Computed values

According to HLE17, Ga2AlP2Sb [I-4m2] has a calculated lowest direct bandgap of 0.935 eV.
At the HSE06 hybrid DFT level, Br3 Cs1 Pd1 [C2/m] (+4.5% biaxial strain in the (100) plane, other dimensions held) shows a calculated lowest direct bandgap of 2.653 eV.
At the DFT (PBEsol) level, Ca5 O6 Sr1 [C2/m] (-1.5% biaxial strain in the (001) plane) shows a calculated lowest direct bandgap of 3.657 eV.
At the DFT (PBEsol) level, F6 In2 Zr1 [C2/m] (+1% uniaxial strain along [100]) shows a calculated lowest direct bandgap of 3.113 eV.
According to EV93, Ca1 Mg1 O2 [R3̄m] has a calculated lowest direct bandgap of 4.914 eV.
At the r2SCAN meta-GGA level, Ba1 Be1 O4 Sn1 [Cm] shows a calculated lowest direct bandgap of 3.401 eV.
According to r2SCAN meta-GGA, Ag1 B2 Li1 S4 [I4̄] has a calculated lowest direct bandgap of 2.834 eV.
According to HISS, Hf1 Lu2 Mg1 O6 [R3̄] has a calculated lowest direct bandgap of 6.903 eV.
At the HLE17 level, strontium telluride [P6₃/mmc] shows a calculated lowest direct bandgap of 2.816 eV. Experiment gives SrTe (Fm-3m) a smallest direct gap of 3.6 eV (optical spectroscopy).
At the HISS level, Pb5S2Se2Te [R3m] shows a calculated lowest direct bandgap of 0.954 eV and a directional harmonic mean hole mass ⟨1/m_h*⟩⁻¹ of 0.142 m₀.
At the HSE06 hybrid DFT level, Mg3BN3 [P4/mmm] (+2% biaxial strain in the (001) plane, other dimensions held) shows a calculated lowest direct bandgap of 1.373 eV.
According to HLE16, Na2GeBr2Cl2 [Cmmm] (+3% uniaxial strain along [010]) has a calculated lowest direct bandgap of 3.791 eV.
At the AK13 level, Al1 Bi1 Cd1 S1 [R3m] shows a calculated lowest direct bandgap of 0.825 eV.
According to B3LYP, AgCuTlInS4 [I-4] has a calculated lowest direct bandgap of 0.774 eV.
At the HSE06 hybrid DFT level, NaSe [P63/mmc] shows a calculated lowest direct bandgap of 1.502 eV.
At the HSE06 hybrid DFT level, scheelite calcium tungsten oxide (+1.5% biaxial strain in the (001) plane) shows a calculated lowest direct bandgap of 5.721 eV.
At the r2SCANh level, Li1 Se2 Y1 [I4₁/amd] shows a calculated lowest direct bandgap of 2.553 eV.
According to B3PW91, O3 Pd1 Sr1 [C2/m] (-1% biaxial strain in the (010) plane) has a calculated lowest direct bandgap of 3.688 eV.
According to CAM-B3LYP, stannic oxide [Pbca] (+1.5% biaxial strain in the (001) plane, other dimensions held) (remark: doubtful: this method may have relaxed the cell to another structure than the given one) has a calculated lowest direct bandgap of 5.191 eV. Experiment gives unstrained SnO2 (P42/mnm) a band gap of 3.5 eV (approximate).
According to LC-ωPBE, Ir1 Rb1 S2 [R3̄m] has a calculated lowest direct bandgap of 7.847 eV.
According to DFT (PBEsol), Ga2AlB2P5 [Cm] has a calculated lowest direct bandgap of 0.309 eV.
According to B3PW91, ordered Mg₀.₂₅Hg₀.₇₅S₀.₅Te₀.₅ [R3m] (+2% biaxial strain in the (0001) plane, other dimensions held) has a calculated lowest direct bandgap of 0.258 eV.
According to B3PW91, Cd4 Hg2 Se1 Te5 [P3m1] has a calculated lowest direct bandgap of 0.728 eV.
According to HSE06 hybrid DFT, SrSnSSe [P4/mmm] (on the lattice of SrPbSSe) has a calculated lowest direct bandgap of 0.543 eV.
At the DFT (PBEsol) level, ZnBi2SnO6 [R3] shows a calculated lowest direct bandgap of 3.241 eV.
According to r2SCAN meta-GGA, B1 Br2 Mg2 O3 Rb1 [R32] has a calculated lowest direct bandgap of 5.080 eV.
At the HSE06+D3 level, In1 P1 S4 [I222] (remark: doubtful: it relaxed to a cell whose proportions differ from the given one's by over 8%) shows a calculated lowest direct bandgap of 3.607 eV. Experiment gives In1 P1 S4 (I-4) a band gap of 3.44 eV.
According to HSE06 hybrid DFT, Cs3 H1 O4 Se1 [P4̄3m] has a calculated lowest direct bandgap of 3.888 eV.
At the HSE06 hybrid DFT level, Cs1 I4 In2 Tl1 [P2/m] shows a calculated lowest direct bandgap of 2.755 eV.
According to GW (G0W0@r2SCAN), Al1 Ge2 Sb1 [I4̄2d] (on the lattice of GaGe2Sb) has a calculated lowest direct bandgap of 0.951 eV.
At the evGW0@PBEsol level, YTeBr [Pmmn] shows a calculated lowest direct bandgap of 2.636 eV.
According to SCAN, ordered Sc₀.₅Al₀.₅N [P4̄m2] (at 4.5 GPa) has a calculated lowest direct bandgap of 3.361 eV.